Compound  Space group  Case  Method  Calculated band gap [eV]  measured
gallium aluminum nitride (Ga₅AlN₆)  P3m1, No. 156  on the lattice of In5AlN6  AM05  0.4  -
C  Fd3̄m, No. 227  +1% biaxial strain in the (111) plane  DFT (PBEsol)  4.0  unstrained C (diamond, Fd-3m): band gap = 5.47 eV
cubic perovskite BaTiO₃  -  +3.6% shear strain between [001] and [110]  GW (G0W0@PBE)  2.9  unstrained BaTiO3 (Pm-3m): band gap = 3.41 eV (thermal gap from high-temperature equilibrium conductivity (above 600 C), conductivity minimum vs PO2)
strontium gallium nitride (Sr₆GaN₅)  P6₃/mcm, No. 193  -  HSE06@PBE  1.3  -
copper chromium sulfide (CuCrS₂)  R3̄m, No. 166  -  r2SCAN meta-GGA  1.2  CuCrS2 (R3m): band gap = 0.83 eV (nanostructure, UV-vis-NIR absorption)
ordered Hf₀.₂₅Zr₀.₇₅O₂  Pm3̄m, No. 221  -  HSE03  4.8  -
intermetallic Li₃Pd  I4/mmm, No. 139  on the lattice of Li3In  PW91  0.0  -
RuNi7Si4  P-3m1  -  revPBE  0.0  -
zirconium platinum sulfide (ZrPtS₄)  P2/m, No. 10  -3% biaxial strain in the (100) plane, other dimensions held  DFT-LDA  0.2  -
hafnium molybdenum nitride (HfMo₂N₃)  C2/m, No. 12  -  DFT (PBEsol)  0.0  -
intermetallic NiCoIn  P6₃/mmc, No. 194  at 16 GPa  PW91  0.0  -
SbFeO₂F₂  C2/c, No. 15  at 4 GPa  HSE03  2.1  -